[PET-OMAD-S (machine-learned potential)] In2GaAlSb4 (Pm): shear modulus (Hill average) = 21.86 GPa, Young's modulus (Hill average) = 56.43 GPa
[LDA] La2ScCr (#25): formation energy = 0.58 eV/atom
[PBE0@PBE] Ge2SSe (#31), biaxial ε_∥ = -1.6%, (010) plane: computed smallest direct gap = 2.117 eV; vs lab value: unstrained Ge2SSe (alloy, Pnma): smallest direct gap 1.38 eV (polarised absorption and photoreflectance)
[SevenNet-0 (machine-learned potential)] In2TlScI6 (#225), pressure: 8 GPa: volume = 34.9 Å³/atom
[PBE+D3(BJ)] LiH2N (#70): static dielectric constant = 6.2
[rev-vdW-DF2] GeC (#194): formation energy = 0.84 eV/atom
[r²SCAN] Li2MgBi (#123): volume = 20.9 Å³/atom
[LDA] BiSbI6, sheet, +2% uniaxial strain along a shortest lattice vector, other dimensions held (remark: doubtful): hole mass (harmonic mean over directions) = 1.525 m_e
[GGA-PBE] Ga2AlPSb2 (#156), constrained to the Ga2AlAsSb2 lattice: density of states within about 0.2 eV of the Fermi level = 0.055 states/eV per atom
[GGA-PBEsol] hexagonal Gd2O3 (P-3m1), -3% uniaxial strain along [11-20], other dimensions held: mean distance to the nearest neighbour = 2.268 Å, shortest distance from O to its first shell of neighbours = 2.202 Å, longest distance from O to its first shell of neighbours = 2.593 Å
[PET-MAD-S 1.6 (machine-learned potential)] BaLaLi10 (#47) (remark: doubtful: it relaxed to a cell whose proportions differ from the given one's by over 8%): lowest optical phonon at the zone centre (negative if imaginary) = -30.92 cm⁻¹
[HSE06@PBE] SnSi2C3 (#119): computed smallest direct gap = 2.637 eV
[GGA-PBE] TiTaCSi (#160), constrained to the ZrTaCSi lattice: density of states within about 0.2 eV of the Fermi level = 0.768 states/eV per atom, mean Fermi velocity = 3.517 10⁵ m/s
[PBE0@PBE] Ge2SnSiO8 (#71), biaxial ε_∥ = -2.4%, (010) plane: computed smallest direct gap = 5.104 eV
[rev-vdW-DF2] InB5N4P2 (Cm): lattice constant a = 14.21 Å, lattice constant b = 2.849 Å, lattice constant c = 8.429 Å, density = 3.241 g/cm³, mean distance to the nearest neighbour = 1.588 Å, β of the conventional cell = 120.6 °
[GGA-PBEsol] Mn2SSe (P3m1), +0.8% biaxial strain in the (10-10) plane (remark: not the ground state; doubtful): density of states within about 0.2 eV of the Fermi level = 0.418 states/eV per atom, spin polarisation near the Fermi level = -40.32 %